Calculated properties

PtNiCu₂ in Cm, No. 8 by PET-OMat-S (machine-learned potential) -> volume 12.6 Å³ per atom
GeSiN₂O in Cm, No. 8, V_{N}⁰ center (next to 1 Ge and 2 Si), 30-atom supercell, elemental reference states by PBEsol (remark: doubtful) -> defect formation energy 4.61 eV
β-Sn₃N₄, (10-10) surface plane, 7.6 Å thick by HSE06 -> calculated smallest direct gap 0.875 eV [experiment: bulk Sn3N4 (Fd-3m): band gap = 1.6 eV (powder, soft X-ray absorption and emission spectroscopy)]
RuNiSi2 in P21, neutral Ru vacancy, 32-atom cell by r2SCAN -> mean outward shift of the defect site's first shell of neighbours -0.064 Å, largest shift of a host atom 0.168 Å
SrAg₂Si₂ in I4/mmm, No. 139, (100) surface plane, 8.6 Å thick by LDA -> mean distance to the nearest neighbour 2.580 Å, distance between the film's outermost nuclei 6.612 Å, shortest distance between two atoms 2.311 Å
SiSn in Amm2, No. 38 by LDA (remark: doubtful: it includes the strain energy of another functional's geometry) -> energy of formation 0.12 eV per atom
WAlN₂ in P3m1, No. 156 by PBEsol -> density of states within about 0.2 eV of the Fermi level 0.664 states/eV per atom, mean Fermi velocity 2.460 10⁵ m/s, shear modulus (Hill average) 103.8 GPa, Young's modulus (Hill average) 274.3 GPa, elastic constant C11 391.4 GPa, elastic constant C12 161.1 GPa
NbWO₄ in Cmmm, No. 65, (100) surface plane, 10.6 Å thick by r2SCAN (remark: doubtful: it includes the strain energy of another functional's geometry) -> surface energy 1.73 J/m²